Calculated properties

r2SCAN+rVV10, against HSE06's band edges gives a H interstitial defect in Ga2BiP (No. 122) a min(E_T − E_V, E_C − E_T) for the deepest defect level of 0.25 eV, a defect donor level below the conduction band edge of 0.25 eV, an acceptor ionisation energy (E_A − E_V) of 0.30 eV and a formation energy of H_i⁺ at the VBM of 1.53 eV.

r²SCAN gives the (011) surface of Ni7Ge4 (Imm2) (no spin) a surface energy per unit area of 1.6 J m⁻².

DD-RSH-CAM with spin-orbit coupling predicts that thortveitite-type Sc2Ge2O7 (C2/m) has a theoretical band-gap energy of 8.0 eV.

r2SCAN+rVV10 predicts that a (112) slab of Ir4Ge5 (No. 116) has a surface energy per unit area of 1.9 J m⁻².

rev-vdW-DF2 gives SbSiTe3 (No. 148) a net spin moment of 0.0 μB per atom.

r2SCAN+rVV10 predicts that Bi7MoSb24S48 (No. 8) has a ΔH_f of -0.3 eV/atom.

r2SCAN+rVV10 predicts that CsAg2BiS3 (P21/c) has a cell volume per atom of 26 Å³/atom. As measured, it has a volume of 26.34 Å³/atom (diffraction).

band alignment in G0W0 (on r2SCAN's bands) gives the (110) surface of Ag2SiF6 (C2/m) an ionization energy (G0W0) of 9.60 eV and an E_vac − E_CBM (G0W0, most stable face) of 3.44 eV.